First-principles data

With DFT-PBEsol, we obtain for monoclinic In2AlP2As (space group Cm) (-1% [010] uniaxial strain) a minimum optical phonon frequency ω_min at the Γ point (imaginary modes negative) of 58.46 cm^-1. With PET-MAD-S 1.6 (machine-learned potential), we obtain for thenardite (Na2SO4) (space group Fddd) a mean atomic volume of 12.4 Å³/atom. Experimentally, it has a volume of 12.67 Å³/atom (diffraction). With DFT-r2SCAN, we obtain for tetragonal tungsten oxide (WO3) (space group P4/nmm) an incompressibility of 170 GPa. Experimentally, WO3 (P21/c) has a bulk modulus of 27 GPa. With PBE+rVV10L, we obtain for monoclinic aluminum tantalum oxide (AlTaO4) (space group P2/c) a calculated minimum direct band gap of 3.941 eV. With PET-OMat-S (machine-learned potential), we obtain for orthorhombic Ba2Hf2O5S (space group Pmmm) a mean atomic volume of 16.7 Å³/atom. Calculations on tetragonal zinc cadmium telluride (ZnCdTe2) (space group I-42d) with HSE06@PBE yield a calculated band-gap energy of 1.75 eV. Calculations on hexagonal tantalum germanide (TaGe) (space group P63/mmc) with PET-OMat-S (machine-learned potential) yield a minimum optical phonon frequency ω_min at the Γ point (imaginary modes negative) of 43.62 cm^-1. With SevenNet-l3i5 (machine-learned potential), we obtain for CdGeAs2 (space group Amm2) a ΔE_f of -0.03 eV per atom. In the lab, CdGeAs2 (I-42d) shows a formation enthalpy of -64.8 kJ/mol.